SrPbPI in Pmm2 was studied in DFT (PBE), where its mean atomic volume equals 45.4 Å³/atom.
VTaO5 in Cmmm, #65 (at 4.5 GPa) was studied in DFT (PBEsol), where its mean atomic volume equals 16.6 Å³/atom. In the lab, VTaO5 (Pnma) at ambient pressure shows a volume of 16.19 Å³/atom (diffraction).
BAlNAs in Pmc2_1, #26 was studied in r2SCAN+D3(BJ) (remark: doubtful: it includes the strain energy of another functional's geometry), where its ΔE_f equals -0.55 eV/atom.
Within DFT (PBE), HfTaCSi in R3m (+1.2% biaxial strain in the (0001) plane) is found to have a mean atomic volume of 15.0 Å³/atom.
Cr2FeS2Se2 in C2/m, #12 (+1.6% biaxial strain in the (001) plane) was studied in DFT (PBE), where its density of states within about 0.2 eV of the Fermi energy equals 0.528 states/eV per atom, its spin polarisation in the vicinity of the Fermi level equals 86.56 %, its maximum site-projected spin moment equals 3.041 μB, its energy relative to the unstrained structure equals 2.733 meV atom⁻¹ and its mean in-plane stress σ_∥ (positive = tensile) equals 1.845 GPa.
Sn2ZnCdO6 in R3, #146 was studied in HSE06@PBE, where its calculated lowest direct bandgap equals 3.047 eV.
Ni2AsBr in P-4m2, #115 was studied in MACE-MPA-0 (machine-learned potential), where its bulk modulus B equals 47 GPa.
Within PET-OMAD-S (machine-learned potential), Hf2AlTiC4 in Pmmm (-0.5% uniaxial strain along [100]) is found to have a mean atomic volume of 11.2 Å³/atom.
1T-TiLiS2 in P-3m1, #164 was studied in PET-OMat-S (machine-learned potential), where its mean atomic volume equals 15.9 Å³/atom. Experimentally, TiLiS2 (P-3m1) has a volume of 16.03 Å³/atom (diffraction).
Within r2SCAN meta-GGA, a sheet of MoWSe4 is found to have an ionization potential (IP) of 5.45 eV.
Bi2Sr4O in I4/mmm, #139 was studied in DFT (PBE), where its min. optical phonon freq. at Γ (imag. as negative) equals -55.52 cm⁻¹.
Within rSCAN, Ni2SSe in P3m1, #156 is found to have a mean atomic volume of 17.0 Å³/atom.
A sheet of FeClBr was studied in SevenNet-l3i5 (machine-learned potential), where its average in-plane Young's modulus of the sheet equals 31.22 N/m.
AlP in Pa-3, #205 was studied in MACE-MPA-0 (machine-learned potential), where its arithmetic mean of the Voigt and Reuss shear moduli equals 40.91 GPa, its E_Hill equals 105.4 GPa, its elastic stiffness constant C11 equals 137.5 GPa, its elastic stiffness constant C12 equals 55.96 GPa, its elastic stiffness constant C44 equals 41.01 GPa and its Hill-averaged Poisson ratio equals 0.289.
Na6Cl5Br in Cmmm, #65 was studied in r2SCAN meta-GGA, where its electron band mass equals 0.40 m0.
Within PW91, PbAlIn2Sr2 in P3m1, #156 (+3.6% uniaxial strain along [1-100]) is found to have a density of states within about 0.2 eV of the Fermi energy of 0.541 states/eV per atom.
Within PET-MAD-S 1.6 (machine-learned potential), Ge2SSe in R-3m (remark: without LO-TO splitting) is found to have a highest Γ-point phonon frequency of 185 cm⁻¹.
Within GLLB-SC, ZrPbO3 in I4/mcm, #140 is found to have an electron band mass of 0.37 m0.
Within DFT (PBE), GeSc2Se2Te2 in Imm2, #44 (-1% uniaxial strain along [001]) is found to have a mean atomic volume of 26.5 Å³/atom.
Mo3WS6Se2 in Pmm2, #25 (+3.6% shear strain between [100] and [001]) was studied in r2SCAN+rVV10, where its calculated lowest direct bandgap equals 1.401 eV.
Within DFT (PBEsol), Cs2FCl in P4/mbm (on the lattice of Cs2FBr) (remark: without LO-TO splitting) is found to have a highest Γ-point phonon frequency of 201 cm⁻¹.
hcp Ir in P6_3/mmc, #194 (+3% biaxial strain in the (11-20) plane) was studied in LAK, where its density of states within about 0.2 eV of the Fermi energy equals 1.268 states/eV per atom.
Hg2SSe in P3m1, #156 was studied in r2SCAN meta-GGA (remark: doubtful), where its ΔE_f equals -0.21 eV/atom.
Within DFT (PBEsol), GeSiN2O in P2_1, #4 (+1.5% biaxial strain in the (010) plane) (remark: without LO-TO splitting) is found to have a highest Γ-point phonon frequency of 973 cm⁻¹.
Within DFT (PBEsol), SnGe5Se6 in Pm, #6 (-0.5% biaxial strain in the (001) plane) is found to have an energy relative to the unstrained structure of 0.475 meV atom⁻¹ and a mean in-plane stress σ_∥ (positive = tensile) of -0.697 GPa.
B20 CoSi in P213 (+3% biaxial strain in the (001) plane) was studied in DFT (PBE), where its energy relative to the unstrained structure equals 21.90 meV atom⁻¹ and its mean in-plane stress σ_∥ (positive = tensile) equals 10.29 GPa.
Within r2SCAN meta-GGA, CdZnTe2 in Cm (+1.5% biaxial strain in the (001) plane) is found to have an a of 16.82 Å, a b-axis length of 4.525 Å, a c-axis length of 7.715 Å, a mass density of 5.567 g/cm^3, a mean nearest-neighbour (NN) spacing of 2.711 Å and a min. Cd–1NN distance of 2.819 Å.
EuZn2CSe in P3m1 (-3% biaxial strain in the (0001) plane, other dimensions held) was studied in DFT (PBE), where its calculated E_gap equals 0.00 eV.
C14 Fe2Ti (-4.5% biaxial strain in the (0001) plane) was studied in AM05, where its density of states within about 0.4 eV of the Fermi energy equals 1.216 states/eV per atom, its spin polarisation in the vicinity of the Fermi level equals 1.85 % and its maximum site-projected spin moment equals 0.762 μB. When Fe2Ti (P63/mmc) is measured, the ordered moment is 1.4 μB (for Fe, the largest, on the 6h site, at 4 K).
Within DFT (PBEsol), SnPbSeTe in R3m, #160 is found to have a mass density of 7.439 g/cm^3, a mean nearest-neighbour (NN) spacing of 3.047 Å, an a of 4.382 Å, a c-axis length of 21.45 Å and a mean bond length between the Pb site and its 6 nearest neighbours of 3.134 Å.
Within GFN1-xTB (tight binding), Mo4SSe7 in Pm, #6 (+2% uniaxial strain along [100]) (remark: doubtful: it relaxed to a cell whose proportions differ from the given one's by over 8%) is found to have a calculated lowest direct bandgap of 1.010 eV.
ZrCo6SiGe5 in P-6m2, #187 (+1% uniaxial strain along [1-100]) was studied in PET-OMat-S (machine-learned potential), where its energy relative to the unstrained structure equals 0.943 meV atom⁻¹ and its σ_uniaxial (tensile > 0) equals 2.361 GPa.